Formula & Space group & System & Theory & Cell volume per atom [Å3/atom] & measured \\
\hline
Be3ZnO4 & I-42m & - & r²SCAN+rVV10 & 7.9 & - \\
SnSi$_{5}$C$_{6}$ & Cm, no. 8 & -0.75% strain applied along the [001] axis & SevenNet-l3i5 (machine-learned potential) & 11.3 & - \\
Ti$_{2}$LaSbO$_{6}$ & Cm, no. 8 & - & vdW-DF-C09 & 12.2 & - \\
GeGa4Te7 & P-3m1 & - & DFT (LDA) & 24.9 & - \\
SnTa$_{3}$Se$_{6}$ & P6$_{3}$/mcm, no. 193 & - & MACE-MPA-0 (machine-learned potential) & 24.2 & - \\
MnZnTe$_{2}$ & Pmmm, no. 47 & +2.25% (010) biaxial strain & SevenNet-l3i5 (machine-learned potential) & 24.5 & - \\
δ-vanadium nitride & - & - & DFT-PBEsol & 8.4 & volume 8.79 Å³/atom (diffraction) \\
cubic Rh$_{2}$CuO$_{4}$ & - & P = 3 GPa & DFT-PBEsol & 10.7 & Rh2CuO4 (I41/amd) at ambient pressure: volume 10.76 Å³/atom (295 K, diffraction) \\